We ran PBEsol+D3(BJ) on the (100) surface of beta-Ga2O3 in C2/m (17.9 Å film) and found that its electron affinity is 4.9 eV. As measured, it has an electron affinity of 4 eV (single crystal, (100) face, photoemission spectroscopy).
When a neutral Mg-on-Li antisite in LiMgAs in F-43m (48-atom cell, from the pure elements) is calculated with PET-OMat-S+D3(BJ) (machine-learned potential), the defect formation energy is 0.5 eV.
When a neutral Ga-on-In antisite defect in InGaPAs in R3m (28-atom supercell, elemental reference states) is calculated with PBE+D3(BJ) (remark: doubtful: it includes the strain energy of another functional's geometry), the defect formation energy is -0.3 eV.
We ran PBEsol on the (0001) face of Ni9Al2Ge in P-3m1 (t_film = 12.2 Å) and found that its work function is 5.0 eV.
We ran r2SCAN on a neutral H interstitial in ThOSe in P4/nmm (24-atom cell) and found that its theoretical widest gap near the Fermi level is 1.282 eV and its theoretical gap between filled and empty levels is 0.000 eV. As measured, undoped ThOSe (P4/nmm) has a band gap of 1.65 eV (single crystal, single-crystal optical absorption).
We ran revPBE on chalcopyrite ZnGeP2 and found that its energy of formation is -0.2 eV per atom. In experiments on it, the formation enthalpy is -96.7 kJ/mol, or -0.251 eV/atom.
We ran PBEsol on a N-for-C substitution (site 2 of 6) in ZrSiC2 in P3m1 (1 out of 24) and found that its substitution energy is -1.2 eV.
When the (010) face of NaCdSb in Pnma (t_film = 4.7 Å) is calculated with PBEsol, the surface energy is 0.5 J/m².
When the (100) face of D022 TaPd3 (t_film = 7.9 Å) is calculated with LDA (remark: doubtful: it includes the strain energy of another functional's geometry), the surface energy is 2.6 J/m².
We ran PBE on the (0001) surface of ilmenite-type MnNiO3 in R-3 (13.7 Å film) (remark: not the ground state; doubtful) and found that its mean distance to the nearest neighbour is 1.911 Å, its distance between the film's outermost nuclei is 12.09 Å and its shortest distance between two atoms is 1.842 Å.
We ran vdW-DF-cx on the (100) surface of SnGeO4 in Cmmm (13.1 Å film) and found that its electron affinity is 7.3 eV.
We ran PBEsol on an isolated sheet of ZrTi2Se6 and found that its highest zone-centre vibration of the computed cell is 279.3 cm⁻¹.